Calculated properties

## cuprite-type Au2O
PBEsol results
bulk modulus: 119 GPa

## InGaN2 in Pmmn
PBEsol results
lattice parameter a: 3.475 angstrom
lattice constant b: 4.826 angstrom
unit-cell edge length c: 6.152 angstrom
volumetric mass density: 6.843 g/cc
mean NN distance: 1.980 angstrom

## In2TeSe in R3m, (0001) in-plane biaxial strain of -4.5%
PBE+D3(BJ) results
remark: without LO-TO splitting
ω_max(Γ): 224 cm-1

## Ba2ZrTiO6 in Pmm2, +0.5% biaxial strain in the (010) plane
PBE results
elastic strain energy: 0.428 meV per atom
mean in-plane stress (negative in compression): 1.215 GPa

## MgAl2S2Se2 in R-3m, -2.4% biaxial strain in the (0001) plane
MACE-MPA-0+D3(BJ) (machine-learned potential) results
elastic strain energy: 10.08 meV per atom
mean in-plane stress (negative in compression): -3.169 GPa

## CdZnS2 in P-4m2
PET-OMAD-S (machine-learned potential) results
average volume per atom: 21.8 Å³/atom

## Ge2STe in R-3m
MACE-MPA-0 (machine-learned potential) results
average volume per atom: 23.5 Å³/atom

## Cd4HfSnO8 in P2/m, 7.5 GPa
r2SCAN results
remark: doubtful
hole effective mass mh* harmonically averaged over directions: 2.041 m₀

## GeSiN2O in Cc, (010) in-plane biaxial strain of -3%
LDA results
CBM effective mass: 0.49 m₀

## InGaSSe, two-dimensional structure
HSEsol results
calculated band gap Eg: 2.27 eV

## InAs, (001) in-plane biaxial strain of -1%
SevenNet-l3i5+D3(BJ) (machine-learned potential) results
remark: without LO-TO splitting
ω_max(Γ): 204 cm-1
observed: unstrained InAs (F-43m): highest zone-centre phonon 215 cm⁻¹ (polycrystal, far-infrared reflectivity)

## Mg2Cd4S3Se3 in P3m1, 4 GPa
WC results
calculated Eg^dir: 0.988 eV

## Sc3InN4 in Cmmm, +1.2% biaxial strain in the (001) plane
GLLB-SC results
hole effective mass mh* harmonically averaged over directions: 0.509 m₀

## SnGe3 in R3m
LDA results
N(E) within ~0.2 eV of EF: 0.094 states/eV per atom

## Pd3Cu in Cmmm, (001) in-plane biaxial strain of +1.6%
PBE results
remark: doubtful
elastic strain energy: 5.789 meV per atom

## zinc-blende BeO
PBEsol results
G_Hill: 153.5 GPa
Young's modulus (Voigt–Reuss–Hill average): 372.7 GPa
elastic constant C11: 343.1 GPa
elastic constant C12: 154.2 GPa
elastic constant C44: 212.6 GPa
observed: BeO (P63mc): shear modulus 162 GPa; BeO (wurtzite, P63mc): Young's modulus 310 GPa (ceramic, 298 K)

## Ga3PAs2 in P3m1, lattice parameters set to In3PAs2 values
PBEsol results
remark: doubtful
elastic constant C44: 28.89 GPa
Poisson's ratio (Hill): 0.006
longitudinal wave speed cL in a polycrystal: 3.905 km s⁻¹
transverse elastic wave velocity in the polycrystal: 2.753 km s⁻¹
elastic Debye temperature θD: 295.3 K

## TaNbC2 in C2/m, C2/m configuration
PBE results
volumetric mass density: 11.02 g/cc
mean NN distance: 2.223 angstrom
lattice parameter a: 10.50 angstrom
lattice constant b: 3.169 angstrom
unit-cell edge length c: 8.942 angstrom
interaxial angle β in the conventional cell: 115.2 deg

## TiN
SCAN results
N(E) within ~0.2 eV of EF: 0.404 states/eV per atom
average Fermi velocity: 7.382 10⁵ m/s

## Cs2LiAlH6 in Fm-3m
PBEsol results
bulk modulus: 28 GPa

## Pb2Ge2SeTe3 in Pmmm
r2SCAN results
volumetric mass density: 7.110 g/cc
mean NN distance: 3.061 angstrom
lattice parameter a: 4.366 angstrom
lattice constant b: 6.252 angstrom
unit-cell edge length c: 8.739 angstrom
average distance from the Ge site to its 6 nearest neighbors: 3.101 angstrom

## TiO2(B) in C2/m, +1.2% uniaxial strain along [010]
PBE results
maximum distance from O to its first-shell neighbors: 2.152 angstrom
average lateral strain: -0.366 %

## Ga5PSb4 in R3m
PBE+D3(BJ) results
remark: doubtful
N(E) within ~0.2 eV of EF: 0.040 states/eV per atom

## Hg2MgZn3Se6 in Cc
PBEsol results
average volume per atom: 25.0 Å³/atom

## FePd in Pm-3m
EAM (force field) results
remark: not the ground state; without LO-TO splitting
ω_max(Γ): 226 cm-1

## LuAlO3 in R3m, (0001) in-plane biaxial strain of -1%
PBE results
lattice parameter a: 3.349 angstrom
unit-cell edge length c: 17.87 angstrom
volumetric mass density: 7.172 g/cc
mean NN distance: 1.949 angstrom
smallest first-neighbour distance of oxygen: 1.865 angstrom
maximum distance from O to its first-shell neighbors: 1.936 angstrom
observed: unstrained LuAlO3 (perovskite, Pnma): density 8.34 g/cm³ (single crystal)

## InBSb2 in R3m
PBEsol results
softest optical mode frequency at q = 0 (negative if unstable): 34.52 cm-1

## Co7Ge2Si2 in P3m1
LDA results
average volume per atom: 11.1 Å³/atom

## Mg3CdZn2O6 in P3m1, +2% (0001) biaxial strain, out-of-plane dimension fixed
PBE results
mean NN distance: 2.031 angstrom
smallest first-neighbour distance of cadmium: 2.183 angstrom
maximum distance from Cd to its first-shell neighbors: 2.294 angstrom

## Zn2STe in P-4m2, (001) in-plane biaxial strain of -2%
GW (G0W0 from PBE) results
calculated Eg^dir: 1.520 eV

## ScAlP2 in P3m1
PET-OMat-S (machine-learned potential) results
remark: without LO-TO splitting
ω_max(Γ): 377 cm-1

## Na2Mn3VO8 in R-3m
WC results
N(E) within ~0.4 eV of EF: 0.467 states/eV per atom
degree of spin polarisation around EF: 14.00 %
maximum atom-resolved spin moment: 2.490 μ_B